Computed values

In2Ga3AlN6 [Cm] by MACE-MPA-0+D3(BJ) (machine-learned potential) (remark: without LO-TO splitting) => highest phonon wavenumber at q = 0 (without LO–TO splitting) 705 cm^-1
MnCuOS [Pm] by PET-OMat-S (machine-learned potential) (remark: doubtful) => elastic-constant Debye temperature TD 284.1 K
Tl₂CaSi₂ [P4mm], +1% (110) biaxial strain by PBEsol (remark: doubtful) => DOS within ~0.2 eV of EF 0.238 states/eV per atom
GaTlCo₄Re₂ [R3̄m], lattice parameters set to Mn₂Co₄TlGa values by PBE => average nearest-neighbor distance 2.409 angstrom, average distance from the Re site to its 14 nearest neighbors 2.725 angstrom
arsenic selenide (As₂Se₃) [C2/m] by revPBE+D3(BJ) => V/N 22 A^3/atom; vs observed: volume 23.13 Å³/atom (diffraction)
Zr₂HfN₃ [C2/m], C2/m atomic arrangement with 50% mixed pairs by PBEsol => DOS within ~0.4 eV of EF 0.303 states/eV per atom, total energy with respect to the C2/m configuration with 44% unlike-atom pairs 3.252 meV/atom
Mo₂ReNbSe₈ [Imm2] by GFN1-xTB (tight binding) (remark: doubtful: it relaxed to a cell whose proportions differ from the given one's by over 8%) => softest optical mode frequency at q = 0 (negative if unstable) 17.86 cm^-1
VAsCl [P3m1] by r2SCAN => calculated band gap Eg 0.0 eV
In3GaPSb2As [Pmm2], -2% uniaxial strain along [001] by PET-OMat-S (machine-learned potential) (remark: without LO-TO splitting) => highest phonon wavenumber at q = 0 (without LO–TO splitting) 287 cm^-1
ordered TaAs₁.₅P₀.₅ [Cm], uniaxial strain ε = +2% along [001] by PBE => V/N 18 A^3/atom
Al₃Cu₃Ir₂ [P6̄m2], under 6 GPa by PBEsol => V/N 14 A^3/atom
FePt₃ [Pm3̄m], lattice parameters set to Pt₃Sn values by PW91 => DOS within ~0.2 eV of EF 1.101 states/eV per atom, ⟨vF⟩ 2.864 10⁵ m/s, electron spin polarization in an energy window around EF -36.39 %, largest atomic spin magnetic moment 3.426 μ_B; vs observed: unstrained FePt3 (Cu3Au type, Pm-3m): ordered moment 3.3 μB (for Fe, 0 K, saturation moment)